DFT results

| compound | symmetry | case | functional | remark | result | measured |
|---|---|---|---|---|---|---|
| CdZnSSe | P3m1 | - | PBE | - | lattice parameter a 4.092 Å; unit cell dimension c 6.835 Å; ρ 4.839 g/cm3; average nearest-neighbor distance 2.487 Å; distance from selenium to the closest atom in its first coordination shell 2.477 Å; largest Se–ligand distance in the first coordination shell 2.618 Å | - |
| thallium chloride | Cmcm | - | PBEsol | - | lattice parameter a 4.192 Å; unit cell dimension b 11.88 Å; unit cell dimension c 4.664 Å; ρ 6.859 g/cm3; average nearest-neighbor distance 2.945 Å; distance from thallium to the closest atom in its first coordination shell 2.945 Å | TlCl (Pm-3m): density 7004 kg/m³ (303 K) |
| GaAlP2 | P3m1 | - | PBEsol | - | lattice parameter a 3.847 Å; unit cell dimension c 6.332 Å; ρ 3.247 g/cm3; average nearest-neighbor distance 2.359 Å | - |
| IrPtSi2 | Pmn21 | (001) biaxial strain, ε = -2% | PBEsol | - | lattice parameter a 3.472 Å; unit cell dimension b 5.319 Å; unit cell dimension c 6.142 Å; ρ 12.98 g/cm3; average nearest-neighbor distance 2.395 Å; distance from platinum to the closest atom in its first coordination shell 2.391 Å | - |
| Ni3Ru3Sc2C2 | P-4m2 | (001) biaxial strain, ε = +1% | PBE | - | lattice parameter a 4.012 Å; unit cell dimension c 7.924 Å; ρ 7.723 g/cm3; average nearest-neighbor distance 2.142 Å; distance from ruthenium to the closest atom in its first coordination shell 2.007 Å; largest Ru–ligand distance in the first coordination shell 2.062 Å | - |
| Mo2WTa | P2/m | - | r2SCAN | - | lattice parameter a 2.774 Å; unit cell dimension b 4.490 Å; unit cell dimension c 5.298 Å; ρ 14.22 g/cm3; average nearest-neighbor distance 2.751 Å; lattice parameter β (conventional cell) 99.91 ° | - |
| 2H-gallium antimonide | - | -2.4% [11-20] uniaxial strain | PBEsol | - | lattice parameter a 4.307 Å; unit cell dimension c 7.126 Å; ρ 5.647 g/cm3; average nearest-neighbor distance 2.625 Å; distance from antimony to the closest atom in its first coordination shell 2.625 Å; largest Sb–ligand distance in the first coordination shell 2.652 Å | unstrained GaSb (zincblende, F-43m): density 5610 kg/m³ (298 K) |
| ScInN2 | C2/m | -1% biaxial strain in the (001) plane | PBEsol | - | lattice parameter a 13.96 Å; unit cell dimension b 3.215 Å; unit cell dimension c 6.445 Å; ρ 6.648 g/cm3; average nearest-neighbor distance 2.235 Å; distance from indium to the closest atom in its first coordination shell 2.259 Å | - |
| RuZrSr2O6 | C2/m | -2.4% [001] uniaxial strain | PBE | - | lattice parameter a 9.856 Å; unit cell dimension b 5.786 Å; unit cell dimension c 5.621 Å; ρ 5.838 g/cm3; average nearest-neighbor distance 2.112 Å; distance from oxygen to the closest atom in its first coordination shell 1.988 Å | - |
| TaZr2HfSi4 | Pmmm | P = 3 GPa | PBEsol | - | lattice parameter a 3.765 Å; unit cell dimension b 4.618 Å; unit cell dimension c 7.582 Å; ρ 8.242 g/cm3; average nearest-neighbor distance 2.656 Å; distance from zirconium to the closest atom in its first coordination shell 2.697 Å | - |
| TiCdN2 | R-3m | - | PBEsol | - | lattice parameter a 3.100 Å; unit cell dimension c 16.09 Å; ρ 7.007 g/cm3; average nearest-neighbor distance 2.167 Å; distance from nitrogen to the closest atom in its first coordination shell 2.087 Å; largest N–ligand distance in the first coordination shell 2.087 Å | - |
| PtCdF6 | R-3 | - | PBEsol | - | lattice parameter a 5.124 Å; unit cell dimension c 14.54 Å; ρ 6.353 g/cm3; average nearest-neighbor distance 1.975 Å | a = 5.116 Å (single crystal, X-ray diffraction), density 6.28 g/cm³ (LiSbF6 type, powder) |
| Sn6In3PdAu2 | Cm | (100) biaxial strain, ε = -0.75% | PBEsol | - | lattice parameter a 23.92 Å; unit cell dimension b 4.313 Å; unit cell dimension c 5.761 Å; ρ 8.700 g/cm3; average nearest-neighbor distance 2.796 Å; distance from gold to the closest atom in its first coordination shell 2.806 Å | - |
| MnCaSe2 | I41/amd | - | PBE | - | lattice parameter a 8.038 Å; unit cell dimension c 11.42 Å; ρ 4.553 g/cm3; average nearest-neighbor distance 2.795 Å | - |
| Pb3SnTi2O9 | Cmmm | at 3 GPa | r2SCAN | - | lattice parameter a 5.611 Å; unit cell dimension b 16.82 Å; unit cell dimension c 3.976 Å; ρ 8.674 g/cm3; average nearest-neighbor distance 2.093 Å; distance from tin to the closest atom in its first coordination shell 1.988 Å | - |
| CoIrGe | P63/mmc | P = 3 GPa | PBEsol | - | lattice parameter a 4.021 Å; unit cell dimension c 5.345 Å; ρ 14.37 g/cm3; average nearest-neighbor distance 2.439 Å; distance from cobalt to the closest atom in its first coordination shell 2.322 Å; largest Co–ligand distance in the first coordination shell 2.322 Å | - |
| CdMgTe2 | R3m | (0001) biaxial strain, ε = -3% | PBEsol | - | lattice parameter a 4.441 Å; unit cell dimension c 22.94 Å; ρ 4.984 g/cm3; average nearest-neighbor distance 2.765 Å; distance from tellurium to the closest atom in its first coordination shell 2.751 Å; largest Te–ligand distance in the first coordination shell 2.794 Å | - |
| VCr3TaN5 | Cm | - | PBEsol | - | lattice parameter a 11.57 Å; unit cell dimension b 2.744 Å; unit cell dimension c 5.424 Å; ρ 8.865 g/cm3; average nearest-neighbor distance 2.000 Å; lattice parameter β (conventional cell) 95.10 ° | - |
| PtFeSr | Imma | +2.4% [100] uniaxial strain | PBEsol | - | lattice parameter a 5.266 Å; unit cell dimension b 5.654 Å; unit cell dimension c 7.545 Å; ρ 10.01 g/cm3; average nearest-neighbor distance 2.819 Å; distance from strontium to the closest atom in its first coordination shell 3.124 Å | - |
| B20 cobalt monogermanide | P213 | - | PBE | - | lattice parameter a 4.631 Å; ρ 8.801 g/cm3; average nearest-neighbor distance 2.378 Å; distance from germanium to the closest atom in its first coordination shell 2.378 Å; largest Ge–ligand distance in the first coordination shell 2.874 Å | a = 4.631 Å (B20 (FeSi type), X-ray powder diffraction); CoGe (Ni3Sn4 type, C2/m): density 8.24 g/cm³ (pycnometric) |
| yttrium monotelluride | P-6m2 | - | PBE | - | lattice parameter a 4.102 Å; unit cell dimension c 4.040 Å; ρ 6.108 g/cm3; average nearest-neighbor distance 3.113 Å; distance from yttrium to the closest atom in its first coordination shell 3.113 Å; largest Y–ligand distance in the first coordination shell 3.113 Å | - |
| germanium dioxide | C2/c | (001) biaxial strain, ε = +1.6% | PBE | - | lattice parameter a 9.389 Å; unit cell dimension b 5.146 Å; unit cell dimension c 9.223 Å; ρ 3.399 g/cm3; average nearest-neighbor distance 1.752 Å; distance from germanium to the closest atom in its first coordination shell 1.736 Å | unstrained GeO2 (rutile structure, P42/mnm): density 6.279 g/cm³ (298 K) |
| Ga2Rh5As | Pbam | - | PBEsol | - | lattice parameter a 5.386 Å; unit cell dimension b 10.13 Å; unit cell dimension c 4.024 Å; ρ 11.03 g/cm3; average nearest-neighbor distance 2.456 Å; distance from gallium to the closest atom in its first coordination shell 2.479 Å | - |
| MnCuAs2O7 | C2 | - | PBE+U | - | lattice parameter a 6.994 Å; unit cell dimension b 8.672 Å; unit cell dimension c 4.919 Å; lattice parameter β (conventional cell) 107.0 ° | - |
| HgCdSTe | R3m | - | PBEsol | - | lattice parameter a 4.368 Å; unit cell dimension c 21.46 Å; ρ 6.642 g/cm3; average nearest-neighbor distance 2.598 Å; distance from mercury to the closest atom in its first coordination shell 2.623 Å; largest Hg–ligand distance in the first coordination shell 2.806 Å | - |
| ZnV2O6 | C2/m | - | PBE | doubtful: this method may have relaxed the cell to another structure than the given one | lattice parameter a 9.869 Å; unit cell dimension b 3.569 Å; unit cell dimension c 6.968 Å; ρ 3.607 g/cm3; average nearest-neighbor distance 1.747 Å; lattice parameter β (conventional cell) 99.08 ° | ZnV2O6 (C2): density 4.38 g/cm³ (single crystal, X-ray density) |
| ZnLi | R-3m | - | PBEsol | - | lattice parameter a 2.699 Å; unit cell dimension c 13.62 Å; ρ 4.194 g/cm3; average nearest-neighbor distance 2.699 Å | - |
| ZrHf6N7 | C2/m | (001) biaxial strain, ε = +0.8% | r2SCAN | - | lattice parameter a 10.70 Å; unit cell dimension b 3.215 Å; unit cell dimension c 9.562 Å; ρ 12.79 g/cm3; average nearest-neighbor distance 2.246 Å; distance from hafnium to the closest atom in its first coordination shell 2.223 Å | - |
| Si4GeC3 | Cm | +0.75% uniaxial strain along [010] | PBE | - | lattice parameter a 12.37 Å; unit cell dimension b 3.242 Å; unit cell dimension c 5.792 Å; ρ 3.560 g/cm3; average nearest-neighbor distance 1.972 Å; distance from silicon to the closest atom in its first coordination shell 1.903 Å | - |
| Sn3SiO8 | Immm | - | PBE | - | lattice parameter a 6.209 Å; unit cell dimension b 6.636 Å; unit cell dimension c 6.657 Å; ρ 6.202 g/cm3; average nearest-neighbor distance 1.923 Å | - |
| FeSi-type ruthenium monosilicide | - | +1.5% [111] uniaxial strain | PBE | - | lattice parameter a 4.747 Å; ρ 8.019 g/cm3; average nearest-neighbor distance 2.395 Å; distance from ruthenium to the closest atom in its first coordination shell 2.389 Å; largest Ru–ligand distance in the first coordination shell 2.936 Å; average Poisson strain -0.333 % | unstrained RuSi (FeSi type, P213): a = 4.703 Å; unstrained RuSi (cubic, T^4, P213): density 8.3 g/cm³ |
| BaSrW2O8 | I-4 | +2.25% biaxial strain in the (001) plane | PBEsol | - | lattice parameter a 5.646 Å; unit cell dimension c 11.94 Å; ρ 6.288 g/cm3; average nearest-neighbor distance 1.936 Å; distance from oxygen to the closest atom in its first coordination shell 1.796 Å; largest O–ligand distance in the first coordination shell 1.799 Å | - |